{"formula": "beta-Nb₂C", "sg": "P3̄1m", "case": "-3% axial strain in the [112̄0] direction", "measured": "unstrained NbC0.5 (alloy, orthorhombic): band gap = 0 eV (a metal, no gap)", "xc": "DFT (LDA)", "calculated Eg [eV]": 0.00}
{"formula": "WCl6", "sg": "R-3", "xc": "N12-SX", "calculated Eg [eV]": 2.89}
{"formula": "rhombohedral Cd6 Mg1 Te7", "sg": "R3m", "case": "fixed MgZn₆Te₇ cell", "xc": "DFT-HSE06", "calculated Eg [eV]": 2.29}
{"formula": "9R-ZnS", "sg": "R3m", "measured": "ZnS (sphalerite, F-43m): band gap = 3.54 eV (298 K)", "xc": "DFT-r2SCAN", "calculated Eg [eV]": 2.75}
{"formula": "orthorhombic Ca3 N1 P2 Y1", "sg": "Immm", "case": "+1.5% [001] uniaxial strain, lateral dimensions fixed", "xc": "vdW-DF-cx", "calculated Eg [eV]": 0.55}
{"formula": "thortveitite-type In₂Si₂O₇", "case": "+1.6% axial strain in the [001] direction", "xc": "DFT-HSE06", "calculated Eg [eV]": 4.74}
{"formula": "orthorhombic Al1 Mg2", "sg": "Pnma", "xc": "LDA (VWN)", "calculated Eg [eV]": 0.00}
{"formula": "orthorhombic Hf3 O1 Pb1", "sg": "Cmcm", "case": "(010) biaxial strain, ε = -1%", "xc": "DFT-PBEsol", "calculated Eg [eV]": 0.00}
{"formula": "tetragonal ordered HgSe₀.₅Te₀.₅", "sg": "P4̄m2", "xc": "DFT-HSE06", "calculated Eg [eV]": 0.00}
{"formula": "NaCl-type CdSe", "measured": "CdSe (phase not stated): band gap = 1.7 eV (n-type electrode)", "xc": "DFT (LDA)", "calculated Eg [eV]": 0.00}
{"formula": "trigonal As2 Bi4 Se3", "sg": "P3̄m1", "case": "+1.5% [11̄00] uniaxial strain, lateral dimensions fixed", "xc": "r²SCANh", "calculated Eg [eV]": 0.89}
{"formula": "KRhGeS4", "sg": "Imma", "case": "on the lattice of AgRhGeS4", "xc": "DFT-PBEsol", "calculated Eg [eV]": 1.18}
{"formula": "Ta", "sg": "Im-3m", "case": "+1% biaxial strain in the (111) plane", "measured": "unstrained Ta (Im-3m): band gap = 0 eV (a metal, no gap)", "xc": "DFT-HSE06", "calculated Eg [eV]": 0.00}
{"formula": "tetragonal Mg3 S2 Se1", "sg": "P4̄m2", "xc": "PBEsol0", "calculated Eg [eV]": 4.47}
{"formula": "monoclinic As1 Pb1", "sg": "C2/m", "case": "-4.5% [001] uniaxial strain, lateral dimensions fixed", "xc": "r²SCAN+rVV10", "calculated Eg [eV]": 0.00}
{"formula": "VSn2O6", "sg": "P42/mnm", "xc": "DFT-r2SCAN", "remark": "not the ground state", "calculated Eg [eV]": 0.77}
{"formula": "rhombohedral ordered Rb₀.₈Cs₀.₂H", "sg": "R3̄m", "xc": "DFT-PBEsol", "calculated Eg [eV]": 2.44}
{"formula": "tetragonal Al3 Co1 Cu3 Pt1", "sg": "P4mm", "case": "fixed CoPtNi₃Al₃ cell", "xc": "PBEsol+SOC", "calculated Eg [eV]": 0.00}
{"formula": "monoclinic O2 S3 Sr2 Y2", "sg": "C2/m", "case": "fixed Sr₂Bi₂O₂S₃ cell", "xc": "DFT-PBEsol", "calculated Eg [eV]": 2.14}
{"formula": "tetragonal Ru8 Sn1", "sg": "I4/mmm", "xc": "DFT-r2SCAN", "calculated Eg [eV]": 0.00}
{"formula": "tetragonal Pb2 S1 Sn1 Te2", "sg": "I4/mmm", "case": "under an applied pressure of 3 GPa", "xc": "DFT-HSE06", "calculated Eg [eV]": 0.36}
{"formula": "ScMn2Ga5", "sg": "I4/mmm", "case": "spins ferromagnetic", "xc": "rev-vdW-DF2", "calculated Eg [eV]": 0.00}
{"formula": "tetragonal Ag2 Li2 S4 Ti1", "sg": "I4̄2m", "case": "-1% axial strain in the [001] direction", "xc": "PBE0", "calculated Eg [eV]": 3.62}
{"formula": "triclinic C₈H₆BrN", "sg": "P1̄", "xc": "HSE06+D3", "calculated Eg [eV]": 4.51}